First-principles data

QSGW predicts that zinc-blende BP (No. 216) has a calculated band gap Eg of 1.97 eV. Experiment gives it a band gap of 2.1 eV. LDA gives TlCuHfS3 (No. 63) a calculated band gap Eg of 0.72 eV. HISS+SOC gives CsBr3(010) surface (No. 62) (16.4 Å film) a calculated band gap Eg of 3.66 eV. r2SCAN+rVV10 gives WCo(10-10) surface (No. 166) (6.2 Å film) a calculated band gap Eg of 0.00 eV. PBEsol predicts that orthorhombic CV2 has a calculated band gap Eg of 0.00 eV. Experiment gives VC0.5 (alloy, orthorhombic, Pbcn) a band gap of 0 eV (a metal, no gap). HSEsol gives Ba3CuIn (C2/m) a calculated band gap Eg of 0.00 eV. HSE03 gives a slab model of the (001) surface of Ba3Au2Ge4 (about 9 Å thick (on the ordered crystal's own axes)) a calculated band gap Eg of 0.00 eV. r2SCAN gives Y2Cu2O5(010) surface (No. 12) (5.8 Å film) a calculated band gap Eg of 0.22 eV. r2SCAN-L predicts that BaPd2Sb2 (No. 129) has a calculated band gap Eg of 0.00 eV. HSE06 predicts that Sr2AgO2Br (No. 166) has a calculated band gap Eg of 4.14 eV. HSE06 gives TiNi2CuAl2(010) surface (No. 38) (6.3 Å film) a calculated band gap Eg of 0.00 eV. HSE06 gives Mg2SSe(110) surface (No. 122) (6.1 Å film) a calculated band gap Eg of 3.73 eV. r2SCAN gives the (110) surface of Zr4MnRh3 (P4/mmm) (6.8 Å film) a calculated band gap Eg of 0.00 eV. r2SCAN+SOC predicts that the (100) surface of AgCuZn2 (I-4m2) (5.6 Å film) has a calculated band gap Eg of 0.00 eV. r2SCAN gives a slab model of the (010) surface of Mg2ZnSi (about 8 Å thick (on the ordered crystal's own axes)) a calculated band gap Eg of 0.00 eV. LDA predicts that K2RbTlCd2Si2S8 (No. 16) has a calculated band gap Eg of 2.66 eV. HSE06 predicts that CdZnS2 (No. 115) has a calculated band gap Eg of 2.50 eV. r2SCAN+SOC gives AgBiSTe(100) surface (No. 129) (7.0 Å film) a calculated band gap Eg of 0.00 eV. HSEsol+SOC gives LuBiO4(010) surface (No. 15) (10.9 Å film) a calculated band gap Eg of 2.49 eV. r2SCAN predicts that Ta2Ge(101) surface (No. 140) (6.0 Å film) has a calculated band gap Eg of 0.00 eV. Measurements on bulk Ta2Ge (phase not stated) find a band gap of 0 eV (a metal, no gap). r2SCAN+rVV10 gives V3SiC(110) surface (No. 63) (5.8 Å film) a calculated band gap Eg of 0.00 eV. PBEsol predicts that Zr2GaSe4 (No. 10) has a calculated band gap Eg of 0.00 eV. PBEsol predicts that MnCoNi2(100) surface (No. 139) (6.9 Å film) has a calculated band gap Eg of 0.00 eV. HSE06+D3 gives BiSbSe4 (P-1) a calculated band gap Eg of 1.21 eV. r2SCAN predicts that the (001) surface of triclinic IrTe2 (P-1) (8.5 Å film) has a calculated band gap Eg of 0.00 eV. When bulk IrTe2 (C2/m) is measured, the band gap is 0 eV (a metal, no gap). HSE03 predicts that ZrTi4Ir(100) surface (No. 12) (8.1 Å film) has a calculated band gap Eg of 0.00 eV. GW (G₀W₀@PBE) predicts that CsRbAuCl (No. 160) has a calculated band gap Eg of 4.68 eV. GAM gives AgSn5 (No. 65) a calculated band gap Eg of 0.00 eV. r2SCAN gives CaZn3Ga(100) surface (No. 107) (4.2 Å film) a calculated band gap Eg of 0.00 eV. BEEF-vdW gives Y6CoCu5(001) surface (No. 71) (21.6 Å film) a calculated band gap Eg of 0.00 eV. r2SCAN predicts that PtAuAgZn (No. 99) has a calculated band gap Eg of 0.00 eV. LDA gives AuAg4In(010) surface (No. 65) (12.5 Å film) a calculated band gap Eg of 0.00 eV.